Li2O in Fm-3m by PBEsol -> G_H 71.05 GPa, aggregate Young's modulus Y (VRH) 166.0 GPa, single-crystal elastic constant C11 209.3 GPa, single-crystal elastic constant C12 20.34 GPa, single-crystal elastic constant C44 58.63 GPa [expt.: Young's modulus 140 GPa (ceramic), C11 202 GPa (300 K, inelastic neutron scattering), C12 21.5 GPa (300 K, inelastic neutron scattering), C44 59 GPa (300 K, inelastic neutron scattering)]
antifluorite Li2Te in Fm-3m by PET-OMAD-S (machine-learned potential) -> G_H 15.36 GPa, aggregate Young's modulus Y (VRH) 38.85 GPa, single-crystal elastic constant C11 43.75 GPa, single-crystal elastic constant C12 19.41 GPa, single-crystal elastic constant C44 17.94 GPa, maximum phonon frequency at Γ (simulation cell) 383.4 cm-1